Calculated properties

Task: estimate the DFT-LDA result for FeI3O9 [P63] (remark: not the ground state; doubtful: it relaxed to a cell whose proportions differ from the given one's by over 8%).
Answer: magnetic moment 0.38 μB per atom

Q: What does GGA-PBEsol give for CuMn2SbSe4 [Cm, no. 8]?
A: The magnetic moment is 0.00 μB per atom.

Task: estimate the RPBE result for O8TaV2W [Cmm2, no. 35] (remark: not the ground state).
Answer: magnetic moment 0.25 μB per atom

Task: estimate the r²SCAN result for Ba2NaO6Ru [Fm-3m, no. 225].
Answer: magnetic moment 0.10 μB per atom

Task: estimate the HSE result for CoPtF4 [Cmmm] (remark: doubtful: the run may have ended in a false, metastable or unconverged electronic or spin state).
Answer: magnetic moment 0.17 μB per atom

Q: What does GGA-PBE give for PtCo3SiS2 [R-3m] (at 5 GPa)?
A: The magnetic moment is 0.34 μB per atom.

Task: estimate the vdW-DF2 result for Br2Cl2V [Cm, no. 8] (at 3 GPa).
Answer: magnetic moment 0.20 μB per atom

Task: estimate the rVV10 result for tetragonal SRO [I4/mcm, no. 140] (-3% biaxial strain in the (001) plane).
Answer: magnetic moment 0.36 μB per atom
Experiment gives unstrained SrRuO3 (orthorhombic perovskite, Pnma) a saturation moment per atom of 0.32 μB (single crystal, magnetization).

Q: What does DFT-LDA give for PtFe [Pm-3m] (remark: not the ground state)?
A: The magnetic moment is 1.66 μB per atom.
As measured, PtFe (L1_0, P4/mmm) has a saturation moment per atom of 1.7 μB (approximate value, magnetometry).

Task: estimate the GGA-PBEsol result for EuKPd5Zn5 [Cmm2, no. 35].
Answer: magnetic moment 0.57 μB per atom

Q: What does PBE+U give for CsF12Gd3K2 [Cm, no. 8]?
A: The magnetic moment is 1.17 μB per atom.

Q: What does GGA-PBEsol give for Ti2V2Mn2FeCo [P4mm]?
A: The magnetic moment is 0.08 μB per atom.

Task: estimate the DFT-LDA result for CdMnSeTe [R3m, no. 160] (+1% uniaxial strain along [0001]) (remark: not the ground state).
Answer: magnetic moment 1.25 μB per atom

Q: What does revPBE give for CoPtNi2Al4 [I4/mmm] (-0.5% biaxial strain in the (001) plane)?
A: The magnetic moment is 0.13 μB per atom.

Task: estimate the r²SCAN result for Pr2TiAlO6 [R-3] (+0.5% uniaxial strain along [0001]).
Answer: magnetic moment 0.50 μB per atom

Task: estimate the SCAN result for CoPtCu2 [P4mm].
Answer: magnetic moment 0.51 μB per atom